Computed values

| formula | space group | functional | remark | net magnetic moment [μB per atom] | experimental value |
|---|---|---|---|---|---|
| ordered PuGa1.5Al0.5 | P6_3/mmc | r2SCAN meta-GGA | - | 0.00 | - |
| Zr3Te4S2 | P3m1 | r2SCAN meta-GGA | - | 0.00 | - |
| BiInSe3 | R3m | r²SCAN+rVV10 | - | 0.00 | - |
| orthorhombic LaInO3 | Pnma | HSE06 hybrid DFT | - | 0.00 | - |
| BaSrMgWO6 | F-43m | HSE06 hybrid DFT | - | 0.00 | - |
| Au(NO2)(NO3)4 | P21/c | r²SCANh | - | 0.00 | - |
| pyrochlore La2Ce2O7 | - | r2SCAN meta-GGA | - | 0.00 | - |
| La3Pd4Zn4 | Immm | r2SCAN meta-GGA | - | 0.00 | - |
| TiCu | P4/nmm | DFT (PBEsol) | - | 0.00 | - |
| CaFe2O4-type MgAl2O4 | - | r2SCAN meta-GGA | - | 0.00 | - |
| Zr3AuO | Cmcm | r2SCAN meta-GGA | - | 0.00 | - |
| GdTa3O9 | P21/m | r2SCAN meta-GGA | the magnetic order is undecided | 0.00 | - |
| LiMn(PO4)(OH) | P-1 | r2SCAN meta-GGA | - | 0.00 | - |
| NaFeO2 | P4_12_12 | r²SCAN+U | - | 0.00 | NaFeO2 (R-3m): saturation moment per atom 1.25 μB (in a saturating field, pulsed-field magnetization to 25 T) |
| MgIn2Ge2 | P4/mbm | r²SCAN+rVV10 | - | 0.00 | - |
| IrSbSe4 | C2/m | r²SCAN+rVV10 | - | 0.00 | - |
| MgMnO3 | R-3 | r²SCAN+U | - | 0.60 | - |
| ZnSnSbAs | Cc | r²SCAN+rVV10 | - | 0.00 | - |
| KAuSn | I4/mmm | r2SCAN meta-GGA | - | 0.00 | - |
| CsHg3Bi | I4mm | r²SCAN+rVV10 | - | 0.00 | - |
| Sc5GeTe5 | C2/m | r2SCAN meta-GGA | - | 0.00 | - |
| Cd3Al2Ge3O12 garnet | - | r2SCAN meta-GGA | - | 0.00 | - |
| Ho2Co12Si7 | P-6 | r2SCAN meta-GGA | 4f moments left out | 0.00 | - |
| BaHf4N6 | Cmcm | r²SCAN+rVV10 | - | 0.00 | - |
| PdV2O6 | C2/c | r²SCAN+U | - | 0.00 | - |
| cubic CdO2 | - | HSEsol | - | 0.00 | - |
| MgCd2ZnTe4 | I-4 | r²SCAN+rVV10 | - | 0.00 | - |
| anticotunnite Li2O | - | r2SCAN meta-GGA | - | 0.00 | - |
| Ga2SiO4F2 | Pnma | HSE06 hybrid DFT | - | 0.00 | - |
| Rb2Zn2O3 | C2/m | vdW-DF3-opt2 | - | 0.00 | - |
| K2NaInSb2 | Cmce | r2SCAN meta-GGA | - | 0.00 | - |
| HfSnO4 | P2/c | r²SCAN+rVV10 | - | 0.00 | - |